First-principles data

1. TlHfSe2Cl (P2_1/m): DFT-r2SCAN average volume per atom 28.9 Å³ per atom
2. Cs2RbK2LiBi2 (R3m): DFT-r2SCAN average volume per atom 43.4 Å³ per atom
3. La2PdIn2 (C2/m): DFT-PBEsol average volume per atom 27.8 Å³ per atom
4. SrNiO3 (Pnma): MACE-MPA-0 (machine-learned potential) (remark: doubtful) average volume per atom 11.8 Å³ per atom
5. MoAl (P4/nmm): SOGGA average volume per atom 15.0 Å³ per atom
6. Cs2TaBr3ClI2 (Fmm2): DFT-HSE06 average volume per atom 39.9 Å³ per atom
7. BaSrAgSb (F-43m): DFT-PBEsol average volume per atom 32.3 Å³ per atom
8. BaCaMg2P2H2 (Imma): DFT-HSE06 average volume per atom 19.8 Å³ per atom
9. SrSn5 (Immm): PET-MAD-S 1.6 (machine-learned potential) average volume per atom 29.5 Å³ per atom
10. MgZnSe2 (Pna2_1): PET-OMat-S (machine-learned potential) average volume per atom 25.3 Å³ per atom
11. CaHF (F-43m): DFT-r2SCAN average volume per atom 13.4 Å³ per atom
12. CdZn2SSe2 (Cm): SevenNet-l3i5 (machine-learned potential) average volume per atom 24.3 Å³ per atom
13. Zr5IrGa2 (I4/mmm): SevenNet-0 (machine-learned potential) (remark: doubtful: it relaxed to a cell whose proportions differ from the given one's by over 8%) average volume per atom 19.6 Å³ per atom
14. MgLi2SiSe2S2 (C2): DFT (LDA) average volume per atom 20.7 Å³ per atom
15. MnCu5Ge2 (Amm2): DFT-PBEsol (remark: not the ground state) average volume per atom 12.4 Å³ per atom
16. Po (R-3m): PET-MAD-S 1.6 (machine-learned potential) average volume per atom 36.8 Å³ per atom; vs experiment: volume 36.61 Å³/atom (diffraction)
17. Rb4CdP2 (R-3m): N12-SX average volume per atom 40.0 Å³ per atom
18. BaNiRuGe2 (I-4m2): SevenNet-l3i5 (machine-learned potential) (remark: doubtful: it relaxed to a cell whose proportions differ from the given one's by over 8%) average volume per atom 21.0 Å³ per atom
19. LaYSc8Ni10 (I4/mmm): DFT-PBEsol average volume per atom 16.0 Å³ per atom
20. Zr5Ni3 (P-4m2): EAM (force field) average volume per atom 18.2 Å³ per atom
21. Ca6SeTe2S3 (C2): DFT-r2SCAN average volume per atom 26.8 Å³ per atom
22. PtCd4 (I4/m): PET-OMat-S (machine-learned potential) average volume per atom 19.8 Å³ per atom
23. La2YSb2 (P4/mbm): PET-OMat-S (machine-learned potential) average volume per atom 31.7 Å³ per atom
24. ZnGa4Al5 (P2/m): PET-OMat-S (machine-learned potential) average volume per atom 17.2 Å³ per atom
25. CoCu3Al6 (P3m1): r²SCAN+rVV10 average volume per atom 14.1 Å³ per atom
26. Ti6Ru4CuRh (I4/mmm): DFT-r2SCAN average volume per atom 14.5 Å³ per atom
27. ScHfN (P3m1): DFT-PBEsol average volume per atom 15.4 Å³ per atom
28. Mo2InGaO8 (Imm2): MACE-MPA-0 (machine-learned potential) average volume per atom 11.9 Å³ per atom
29. Ba2SrMnS4O2 (I4/mmm): SevenNet-l3i5 (machine-learned potential) average volume per atom 22.7 Å³ per atom
30. AsTe2 (C2/m): DFT-r2SCAN average volume per atom 33.1 Å³ per atom
31. K2PtSb2 (Cmcm): DFT-r2SCAN average volume per atom 33.2 Å³ per atom
32. Pt3Ag2 (R-3m): DFT-PBEsol average volume per atom 15.5 Å³ per atom